Calculated properties

Formula	Space group	Case	Method	Remark	Result	experiment
C7H3IN4	P21	at 1.5 GPa	r²SCAN+D4	-	harmonic mean of the directional hole effective masses 1.580 m₀	-
Cu2InGaO4	R-3m	-	vdW-DF3-opt2	doubtful	harmonic mean of the directional hole effective masses 2.720 m₀	-
C9H9ClN2O2	P-1, no. 2	+0.8% biaxial strain in the (001) plane	DFT-LDA	-	harmonic mean of the directional hole effective masses 2.572 m₀	-
GeSi7	P-4m2	-	GGA-PBEsol	-	harmonic mean of the directional hole effective masses 0.205 m₀	-
C6H6Te6	P2_1/c, no. 14	-	rVV10	doubtful	harmonic mean of the directional hole effective masses 1.260 m₀	-
Y2TaNbO8	P2, no. 3	-	GGA-PBEsol	-	harmonic mean of the directional hole effective masses 1.761 m₀; median energy of optical excitations 8.129 eV	-
KGaBr6	P1	on the lattice of RbGaBr6	HSEsol	doubtful	harmonic mean of the directional hole effective masses 2.825 m₀	-
InAl3As2P2	Pm, no. 6	on the lattice of GaAl3As2P2	r2SCAN meta-GGA	doubtful	harmonic mean of the directional hole effective masses 0.306 m₀	-
Ca3MgTe4O16	C2, no. 5	-	mBJ	doubtful	harmonic mean of the directional hole effective masses 3.572 m₀	-
CHF3	P6_3, no. 173	at 8 GPa	r²SCAN+D3(BJ)	doubtful	harmonic mean of the directional hole effective masses 8.602 m₀	-
Yb2O2S	P-3m1	at 3 GPa	r2SCAN meta-GGA	4f levels left out	harmonic mean of the directional hole effective masses 0.902 m₀; G_VRH 82.65 GPa; E_Hill 210.4 GPa; single-crystal elastic constant C11 257.6 GPa; single-crystal elastic constant C12 116.5 GPa	-
RbMgP	P4/nmm, no. 129	-	rSCAN	-	harmonic mean of the directional hole effective masses 0.762 m₀	-
ZnP2	Pna2_1, no. 33	-	LAK	doubtful	harmonic mean of the directional hole effective masses 0.632 m₀	ZnP2 (P21/c): hole mass 4.27 m_e (along a, exciton reflectivity and transmission spectra)
MnI2	C2/m, no. 12	-	r²SCAN+D3(BJ)	-	harmonic mean of the directional hole effective masses 0.720 m₀; maximum site-projected spin moment 4.620 Bohr magnetons	MnI2 (trigonal, P-3m1): ordered moment 4.6 μB (for Mn, 1.3 K)
Mg2SnO4	C2/m	+0.75% uniaxial strain along [100]	r2SCAN meta-GGA	-	harmonic mean of the directional hole effective masses 2.370 m₀; strain energy per atom 0.278 meV per atom; applied uniaxial stress (σ > 0 for tension) 1.306 GPa	-
Lu2SSe2	Immm, no. 71	-	SCAN	-	harmonic mean of the directional hole effective masses 0.375 m₀	-
Ba2LiO2F	R-3m	-	r²SCAN+rVV10	-	harmonic mean of the directional hole effective masses 2.230 m₀	-
MgCdMo2O8	P2, no. 3	-	GGA-PBEsol	doubtful	harmonic mean of the directional hole effective masses 1.692 m₀	-
MgGeAs2	I-42d, no. 122	at 0.5 GPa	GLLB-SC	-	harmonic mean of the directional hole effective masses 0.219 m₀	-
CdAt2	P6_3mc, no. 186	-	r²SCAN+rVV10	-	harmonic mean of the directional hole effective masses 0.583 m₀	-
Sc2O2Se	P-3m1, no. 164	-	GGA-PBEsol	-	harmonic mean of the directional hole effective masses 0.452 m₀; G_VRH 74.99 GPa; E_Hill 190.3 GPa; single-crystal elastic constant C11 224.5 GPa; single-crystal elastic constant C12 95.88 GPa	-
Ga2Al5P4As3	R3m, no. 160	on the lattice of In2Al5P4As3	GGA-PBEsol	-	harmonic mean of the directional hole effective masses 0.202 m₀	-
Ce2ZrO6	P-3m1, no. 164	-	r²SCAN+rVV10	doubtful	harmonic mean of the directional hole effective masses 2.348 m₀	-
KLaHf2O6	Amm2, no. 38	-	r²SCAN+rVV10	-	harmonic mean of the directional hole effective masses 1.359 m₀	-